First-principles data

When bulk Ag3PS4 (Pmn21) is measured, the band gap is 2.43 eV (powder, diffuse reflectance). Within PBE0@PBE, a (100)-oriented Ag3PS4 surface [Pmn2_1] (d_slab = 11.3 Å) is found to have a calculated band gap of 3.64 eV.

A N-for-O substitution (N_O) (site 5 of 5) in ordered BaZr0.5Hf0.25Ti0.25O3 [I4mm] (with 8.33% nitrogen) was studied in PBEsol, where its M_tot per cell equals 0.999 μ_B and its maximum atom-resolved spin moment equals 0.468 μ_B.

Within SevenNet-l3i5+D3(BJ) (machine-learned potential), the neutral Se vacancy (V_Se) (site 2 of 6) in Zn2CdMg3Se6 [P3m1] (36-atom host supercell, chemical potentials taken from the elemental phases) is found to have a formation energy E_f of 3.93 eV.

The (11-20) surface of ZrNbSi2 [R-3m] (3.7 Å film) was studied in PBE, where its average distance from each atom to its closest neighbor equals 2.486 Å, its distance between the top and bottom atomic planes of the slab equals 2.307 Å and its shortest interatomic distance equals 2.452 Å.

Within PET-OMAD-S (machine-learned potential), Zr2HfN3 [P-3m1] is found to have a lowest q = 0 optical phonon frequency ν_opt (minus sign if imaginary) of 122.8 cm-1.

Within PET-MAD-S 1.6 (machine-learned potential), Pb3Sn2Ge3Te2Se6 [Cm] (remark: doubtful: it includes the strain energy of another functional's geometry) is found to have a mixing energy relative to SnGe3TeSe3 and SnPb3TeSe3 in the Pm structure of 27.09 meV atom⁻¹.

Within PBE, Ti4HfTa3Si8 [Pmm2] (remark: doubtful: the cell and its end members may not have kept one structure) is found to have a mixing energy relative to Ta3Ti5Si8 and Ta3Hf5Si8 in the Pmm2 structure of 5.641 meV atom⁻¹.

Within PBE+D3(BJ), a nanosheet of Sn2GeSe6 [C2/m] (number of layers: 2) is found to have an electron affinity (EA) of 5.50 eV.

Within r2SCAN, a (010)-oriented TiSc2SiO7 surface [Cm] (d_slab = 8.7 Å) is found to have an ionization energy of 6.60 eV.

Within LDA, a (100)-oriented ordered AlP0.6As0.4 surface [Imm2] (d_slab = 7.9 Å) is found to have an electron affinity (EA) of 4.40 eV.

Mo2WReO12 [I4mm] was studied in SevenNet-l3i5 (machine-learned potential), where its atomic volume equals 14.3 Å³ per atom.

Within r²SCAN+rVV10, VTaH [Fdd2] is found to have an average DOS within approximately ±0.4 eV of the Fermi level of 0.593 states/eV per atom.

Experiment gives Li4GeO4 (Cmcm) a volume of 9.60 Å³/atom (diffraction). Within PBEsol, Li4GeO4 [Cmcm] is found to have an atomic volume of 9.6 Å³ per atom.

A H-for-N substitution (H_N) in rocksalt HfN [Fm-3m] (1 out of 16) was studied in optB88-vdW, where its average DOS within approximately ±0.4 eV of the Fermi level equals 0.288 states/eV per atom.

Ti2As2O [Cmcm] was studied in PBE, where its maximum zone-centre vibrational frequency of the computational cell equals 652.3 cm-1.

Within PBEsol, the (10-10) surface of Sc2AlN3 [P-3m1] (10.8 Å film) is found to have an ionization energy of 4.00 eV.

Neutral B in an interstitial position (B_i) in TlNi2S2 [I4/mmm] (25-atom host supercell, chemical potentials taken from the elemental phases) was studied in r2SCAN (remark: doubtful: it includes the strain energy of another functional's geometry), where its formation energy E_f equals 0.78 eV.

Within PBEsol, a (001)-oriented ordered Zr0.4Ti0.6N surface [C2/m] (d_slab = 14.6 Å) is found to have a surface energy of 2.15 J/m².

Within PBE, a (100)-oriented ordered Zr0.5Ti0.5Ge0.5Si1.5 surface [C2] (d_slab = 4.3 Å) (remark: doubtful: it includes the strain energy of another functional's geometry) is found to have a surface energy of 1.40 J/m².

Within PET-OMAD-S (machine-learned potential), Nb2TaV3C6 [P-6] is found to have a Hill shear modulus of 108.2 GPa, a polycrystalline Young's modulus (Hill) of 284.4 GPa, an elastic stiffness c11 of 377.0 GPa, an elastic stiffness c12 of 210.6 GPa, an elastic stiffness c13 of 143.2 GPa and an elastic stiffness c33 of 566.2 GPa.

a (10-11)-oriented Mg2CaSb2 surface [P-3m1] (d_slab = 7.1 Å) was studied in PBE, where its electron affinity (EA) equals 3.82 eV.

Experiment gives Cu (Fm-3m) a mean surface energy of 1.65 J/m². Within LDA (VWN), a (111)-oriented Cu surface (d_slab = 4.1 Å) (remark: doubtful: it includes the strain energy of another functional's geometry) is found to have a surface energy of 1.80 J/m².

Within PBEsol, Pb2ZrTiO6 [Amm2] (remark: doubtful) is found to have a conduction-band effective mass of 0.31 m0.

Within PBE, AgLiCO3 [P2_1] (remark: doubtful: it includes the strain energy of another functional's geometry) is found to have a formation energy of -1.28 eV/atom.

Within rSCAN, Pb2SnLa [P4/mmm] is found to have an atomic volume of 29.4 Å³ per atom.

Within SevenNet-0 (machine-learned potential), Ir substituting for Pt in CoPtNi [P3m1] (1 in 9) is found to have a ΔE_sub of 0.01 eV.

A nanosheet of ReMo2VS8 was studied in PBE, where its ionization energy equals 5.74 eV.

The (100) surface of CdHgS2 [Pmn21] (12.7 Å film) was studied in PBE+D3(BJ) (remark: doubtful: it includes the strain energy of another functional's geometry), where its surface energy equals 0.41 J/m².

Ti2HfN3 [P-3m1] was studied in TPSS, where its average DOS within approximately ±0.4 eV of the Fermi level equals 0.368 states/eV per atom.

Within PBEsol, the neutral Si vacancy (V_Si) in ZrGe3Si2N8 [R-3m] (28-atom supercell) (remark: doubtful: the moment doesn't fit the electron count, so bands are partly filled on this k-mesh) is found to have a calculated largest gap near E_F of 1.411 eV and a calculated energy separation between the highest filled and lowest empty states of 0.000 eV.

The (11-20) surface of YAlN2 [R-3m] (9.6 Å film) was studied in HSE06, where its ionization energy equals 3.95 eV.

a (110)-oriented c-BAs surface (d_slab = 15.3 Å) was studied in PBE, where its ionization energy equals 5.08 eV.